DFT results

PBEsol predicts that AlPO4 (I-4) (-1.5% biaxial strain in the (001) plane) has a volume per atom of 15.3 Å³/atom. Experimentally, unstrained AlPO4 (I-4) has a volume of 12.94 Å³/atom (diffraction).

PBE gives BaCaRuO4 (I4mm) a volume per atom of 14.2 Å³/atom.

optB88-vdW predicts that SiO2 (Pna21) (-0.8% uniaxial strain along [001]) has a volume per atom of 13.0 Å³/atom. When unstrained SiO2 (P3221) is measured, the volume is 12.57 Å³/atom (diffraction).

GFN1-xTB (tight binding) gives InGa3O6 (R3) (+1.2% uniaxial strain along [0001]) a volume per atom of 11.1 Å³/atom.

PET-OMAD-S (machine-learned potential) gives Sc4AlN5 (R-3m) a volume per atom of 10.6 Å³/atom.

PBEsol predicts that ScGa2Y3N6 (Cm) has a volume per atom of 14.7 Å³/atom.

SevenNet-0 (machine-learned potential) gives BaAg2O2 (P-3m1) (remark: doubtful: it relaxed to a cell whose proportions differ from the given one's by over 8%) a volume per atom of 18.5 Å³/atom.

PET-OMat-S (machine-learned potential) gives Li4AgCuAs2 (R3m) a volume per atom of 14.6 Å³/atom.

PBE gives Ni4Pd (Immm) a volume per atom of 11.9 Å³/atom.

CHGNet 0.3.0 (machine-learned potential) gives Be12Ta (I4/mmm) (+3% biaxial strain in the (100) plane) a volume per atom of 9.0 Å³/atom.

PBE gives Pb4S3Se (R-3m) (at 6 GPa) a volume per atom of 25.3 Å³/atom.

PET-MAD-S 1.6 (machine-learned potential) gives K2CuBiBr6 (Fm-3m) (at 1 GPa) a volume per atom of 31.5 Å³/atom.

CHGNet 0.3.0 (machine-learned potential) predicts that FePt3 (P4/mmm) has a volume per atom of 14.7 Å³/atom. When FePt3 (Pm-3m) is measured, the volume is 14.42 Å³/atom (diffraction).

LDA gives CuAu-I GaAlAs2 a volume per atom of 22.3 Å³/atom.

MACE-MPA-0 (machine-learned potential) predicts that La2ScTaO7 (Cmmm) has a volume per atom of 14.5 Å³/atom.

PBE+U gives GdCo8P5 (Pmmn) a volume per atom of 12.1 Å³/atom.

PBEsol gives Bi2RuFeO6 (R3) a volume per atom of 12.1 Å³/atom.

LDA gives Sb2Te3 (R-3m) (+1.5% biaxial strain in the (0001) plane) a volume per atom of 31.8 Å³/atom. Experimentally, unstrained Sb2Te3 (R-3m) has a volume of 31.24 Å³/atom (diffraction).

GFN1-xTB (tight binding) gives SiGe3 (P-4m2) a volume per atom of 23.7 Å³/atom.

PBE+D3(BJ) gives VSnS4 (P2/m) (+0.75% biaxial strain in the (100) plane) (remark: not the ground state) a volume per atom of 19.6 Å³/atom.

PBE gives Zn6WO8 (Fm-3m) (at 8 GPa) a volume per atom of 10.8 Å³/atom.

LDA gives α-Al2O3 (R-3c) (at 10 GPa) a volume per atom of 8.0 Å³/atom. In experiments on Al2O3 (R-3c) at ambient pressure, the volume is 8.49 Å³/atom (298 K, diffraction).

rev-vdW-DF2 gives Hf2Ag (I4/mmm) (at 1.5 GPa) a volume per atom of 20.2 Å³/atom.

PBEsol gives Sc2AlBN4 (P3m1) (at 8 GPa) a volume per atom of 10.8 Å³/atom.